{"compound": "SbF₃ (antimony trifluoride)", "space_group": "No. 62", "method": "HSE06+D3", "average volume per atom [A^3/atom]": 15.9, "experiment": "SbF3 (Ama2): volume 16.76 Å³/atom (diffraction)"}
{"compound": "Cs3AsO4", "space_group": "I-42m", "method": "HSE06", "theoretical Eg^dir [eV]": 4.92}